DFT results

| compound | space group | system | expt. | functional | remark | result |
|---|---|---|---|---|---|---|
| VMoO2 | #164 | manganese-for-molybdenum substitution (Mn_Mo), 25% Mn | - | WC | - | density of states within about 0.4 eV of the Fermi level 0.595 states/eV per atom; spin polarisation near the Fermi level 4.43 %; net spin moment of the cell 3.257 μB; largest spin moment on one atom 3.162 μB |
| Si9C | #160 | boron-for-carbon substitution (B_C), 1 in 4 | - | GFN1-xTB (tight binding) | - | density of states within about 0.4 eV of the Fermi level 0.119 states/eV per atom |
| NiCuAl2 | #123 | silver-for-copper substitution (Ag_Cu), 25% Ag | - | GGA-PBE | - | density of states within about 0.4 eV of the Fermi level 0.245 states/eV per atom |
| MoN | #194 | neutral nitrogen vacancy (V_N), 32-atom cell | - | GGA-PBEsol | - | density of states within about 0.4 eV of the Fermi level 0.420 states/eV per atom |
| Pt3SSe3Te2 | #156 | antimony-for-selenium substitution (Sb_Se) (site 3 of 3), 1 in 12 | - | optB88-vdW | - | density of states within about 0.4 eV of the Fermi level 0.304 states/eV per atom |
| CuTe | - | phosphorus-for-tellurium substitution (P_Te) in a sheet, 6.25% P | - | GGA-PBE | - | density of states within about 0.4 eV of the Fermi level 0.388 states/eV per atom |
| 211 MAX phase Ti2AlC | - | - | - | GGA-PBE | - | density of states within about 0.4 eV of the Fermi level 0.405 states/eV per atom |
| C11b Cr2Al | I4/mmm | Si substituting for Al, 20% Si | - | AM05 | - | density of states within about 0.4 eV of the Fermi level 0.753 states/eV per atom |
| WSiC2 | P3m1 | Ga substituting for Si (site 2 of 3), 1 in 12 | - | GGA-PBE | - | density of states within about 0.4 eV of the Fermi level 0.350 states/eV per atom |
| Al4NAs2Sb | #25 | phosphorus-for-arsenic substitution (P_As) (site 1 of 2), 1 in 8 | - | GGA-PBEsol | - | density of states within about 0.4 eV of the Fermi level 0.102 states/eV per atom |
| TiAl2 | I41/amd | neutral Ti-on-Al antisite (next to 8 Al and 4 Ti), 24-atom cell | - | LDA | - | density of states within about 0.4 eV of the Fermi level 0.583 states/eV per atom |
| Sn3Ge3P2N6 | #174 | - | - | GGA-PBEsol | - | density of states within about 0.4 eV of the Fermi level 0.173 states/eV per atom; highest zone-centre vibration of the computed cell 763.6 cm⁻¹ |
| Ti4Si3Ge | Cmmm | Sc substituting for Ti (site 1 of 2), 25% Sc | - | MS2 | - | density of states within about 0.4 eV of the Fermi level 0.603 states/eV per atom |
| MoAs | #109 | phosphorus-for-arsenic substitution (P_As), under +0.5% of biaxial strain in the (001) plane, 25% P | - | r²SCAN | - | density of states within about 0.4 eV of the Fermi level 0.603 states/eV per atom |
| ordered Si2.5Sn0.5C2 | #1 | - | - | BLYP | - | density of states within about 0.4 eV of the Fermi level 0.073 states/eV per atom |
| NbMoAs2 | P-3m1 | neutral As-on-Nb antisite (site 2 of 2), 32-atom cell | - | GGA-PBEsol | - | density of states within about 0.4 eV of the Fermi level 0.487 states/eV per atom |
| C11b HfPd2 | - | under +2.4% of biaxial strain in the (001) plane | - | GGA-PBEsol | - | density of states within about 0.4 eV of the Fermi level 0.555 states/eV per atom |
| Ti7Nb3Si6 | #189 | - | - | SCAN | - | density of states within about 0.4 eV of the Fermi level 0.787 states/eV per atom |
| Cu3Al5 | Pm | - | - | GGA-PBE | - | density of states within about 0.4 eV of the Fermi level 0.317 states/eV per atom |
| CdI2-type FeBr2 | - | - | ordered moment 4.2 μB (for Fe, 4.2 K) | LDA | - | density of states within about 0.4 eV of the Fermi level 0.944 states/eV per atom; spin polarisation near the Fermi level -97.94 %; largest spin moment on one atom 3.340 μB |
| BaSrHf6O12 | #160 | - | - | LAK | - | density of states within about 0.4 eV of the Fermi level 0.454 states/eV per atom |
| β1-V2H | - | bismuth-for-vanadium substitution (Bi_V), 1 in 24 | - | BLYP | - | density of states within about 0.4 eV of the Fermi level 0.666 states/eV per atom |
| YSc3B8 | P6/mmm | - | - | GGA-PBEsol | - | density of states within about 0.4 eV of the Fermi level 0.304 states/eV per atom; energy of mixing from YB2 and ScB2 in the P6/mmm structure 23.85 meV/atom |
| Hf2TiC3 | #139 | nitrogen-for-carbon substitution (N_C) (next to 5 Hf and 1 Ti), 1 in 15 | - | rev-vdW-DF2 | - | density of states within about 0.4 eV of the Fermi level 0.159 states/eV per atom |
| Ni2Ge | #194 | - | - | GGA-PBEsol | - | density of states within about 0.4 eV of the Fermi level 0.559 states/eV per atom |
| L10 PtFe | - | - | ordered moment 2.8 μB (for Fe, by neutron diffraction, on a bulk sample) | BLYP | not the ground state | density of states within about 0.4 eV of the Fermi level 1.046 states/eV per atom; largest spin moment on one atom 2.910 μB |
| ZrIn2N3 | #71 | - | - | PW91 | - | density of states within about 0.4 eV of the Fermi level 0.355 states/eV per atom |
| CuZn2GaSe4 | #160 | aluminum-for-zinc substitution (Al_Zn) (site 1 of 2), under +1% of biaxial strain in the (0001) plane (on the ordered crystal's own axes), 25% Al | - | PBEsol+D3(BJ) | - | density of states within about 0.4 eV of the Fermi level 0.299 states/eV per atom |
| Pt | Fm-3m | neutral N interstitial, 27-atom cell | - | r²SCAN | - | density of states within about 0.4 eV of the Fermi level 1.274 states/eV per atom |
| Ti6CN5 | #2 | fluorine-for-nitrogen substitution (F_N) (site 1 of 3), 1 in 10 | - | GGA-PBEsol | - | density of states within about 0.4 eV of the Fermi level 0.408 states/eV per atom |
| TiTaNbC3 | #156 | hafnium-for-titanium substitution (Hf_Ti), 1 in 4 | - | WC | - | density of states within about 0.4 eV of the Fermi level 0.328 states/eV per atom |
| TiMoN2 | #174 | indium-for-molybdenum substitution (In_Mo) (site 1 of 3), 1 in 9 | - | GGA-PBEsol | - | density of states within about 0.4 eV of the Fermi level 0.216 states/eV per atom |